Calculated properties

Formula & Space group & System & Method & Remark & Result & lab value \\
\hline
stishovite (silicon(IV) oxide) & P4_2/mnm & shear strain of +1.2% between the [001] and [100] directions & DFT-PBE & - & calculated smallest direct gap 5.010 eV & unstrained SiO2 (P42/mnm): optical gap 8.75 eV (single crystal, 290 K, optical absorption threshold) \\
YCrO3 & Pnma & +2% biaxial strain in the (100) plane & DFT-r2SCAN & not the ground state & distance from Y to its farthest first-shell neighbor 2.732 Å; εzz (z normal to the (100) plane) -1.756 % & - \\
InGaAl2Sb4 & Pmm2 & - & DFT-PBE & - & cell volume per atom 31.9 Å3/atom & - \\
In4PbSi & R3m & - & vdW-DF-cx & - & formation energy per atom 0.19 eV atom⁻¹ & - \\
SiGe & Cm & - & GFN1-xTB (tight binding) & without LO-TO splitting & highest phonon wavenumber at q = 0 (without LO–TO splitting) 429 1/cm & Si0.5Ge0.5 (diamond-type random alloy, Fd-3m): highest zone-centre phonon 490 cm⁻¹ (film, 300 K, Raman scattering) \\
Sr3TiRu2O9 & Cmmm & uniaxial [100] strain of +2.25%, laterally clamped & SevenNet-0 (machine-learned potential) & - & energy relative to the unstrained structure 4.693 meV/atom; tension-positive uniaxial stress 5.223 GPa & - \\
SnSi5C6 & P3m1 & uniaxial [0001] strain of -4.5%, laterally clamped & SevenNet-l3i5 (machine-learned potential) & - & energy relative to the unstrained structure 32.20 meV/atom; tension-positive uniaxial stress -20.68 GPa & - \\
Au6AsPO8 & P23 & - & DFT-PBEsol & - & calculated band gap 0.00 eV & - \\
sodium lanthanum titanate & P4/mmm & - & DFT-HSE06 & - & calculated smallest direct gap 3.627 eV & - \\
SnGe & Fmmm & shear strain of +2.25% between the [010] and [100] directions & PW91 & - & density of states N(E) averaged over approximately EF ± 0.2 eV 0.407 states/eV per atom & - \\
BaPbSn2O6 & P4/mmm & uniaxially strained by -0.8% along [110] & DFT-r2SCAN & - & energy relative to the unstrained structure 0.781 meV/atom; tension-positive uniaxial stress -1.985 GPa & - \\
W2Mo2SSe7 & Pm & - & PBE+D3(BJ) & - & calculated band gap 0.75 eV & - \\
Ba2TiSnO6 & P4/mmm & uniaxially strained by +4.5% along [110] & DFT-r2SCAN & - & unit cell dimension a 4.154 Å; c 8.020 Å; ρ_calc 6.456 g cm⁻³; average nearest-neighbour interatomic distance 2.188 Å; shortest Ti–neighbor distance in the first coordination shell 1.934 Å; distance from Ti to its farthest first-shell neighbor 2.077 Å & - \\
bcc elemental iron & Im-3m & - & DFT-PBE & - & bulk modulus K 194 GPa & bulk modulus 172 GPa (polycrystal, 298 K) \\
wurtzite ZnSe & P63mc & - & DFT (LDA) & - & cell volume per atom 21.5 Å3/atom & volume 22.39 Å³/atom (diffraction) \\
Ge5HfN8 & F-43m & - & SevenNet-0 (machine-learned potential) & - & Hill shear modulus 79.98 GPa; modulus of elasticity (Hill average) 214.7 GPa; elastic stiffness constant C11 294.3 GPa; elastic stiffness constant C12 193.2 GPa; elastic stiffness constant C44 108.7 GPa & - \\
Ti3CN2 & Immm & -2.4% biaxial strain in the (001) plane & GFN1-xTB (tight binding) & - & energy relative to the unstrained structure 14.98 meV/atom; avg. in-plane stress (+ = tension) -11.04 GPa & - \\
HfZr2TiO8 & Cm & uniaxial [100] strain of -3.6%, laterally clamped & DFT-PBEsol & - & energy relative to the unstrained structure 12.23 meV/atom; tension-positive uniaxial stress -7.801 GPa & - \\
PbSi4C3Ge2 & P3m1 & - & MACE-MPA-0 (machine-learned potential) & - & formation energy per atom 0.13 eV atom⁻¹ & - \\
Cu3AsSe2S2 & Cmm2 & on the lattice of Cu3TaSe2S2 & DFT-r2SCAN & - & average nearest-neighbour interatomic distance 2.358 Å; average As-site bond length (4 nearest neighbors) 2.429 Å & - \\
Zr2CN & P4/mmm & - & DFT-PBE & - & frequency of the lowest Γ-point optical mode (negative values denote imaginary frequencies) 211.5 1/cm & - \\
Cu3HgC & Pm-3m & (001)-plane biaxial strain: -1.2% & MACE-MPA-0 (machine-learned potential) & - & energy relative to the unstrained structure 2.464 meV/atom; avg. in-plane stress (+ = tension) -2.658 GPa & - \\
CeIr3B2 & P6/mmm & - & DFT-PBE & - & spin polarization P close to the Fermi level 44.24 %; maximum site-projected spin moment 0.349 Bohr magnetons & - \\
WC-type vanadium(IV) carbide & - & (0001)-plane biaxial strain: +1% & WC & without LO-TO splitting & highest phonon wavenumber at q = 0 (without LO–TO splitting) 508 1/cm & - \\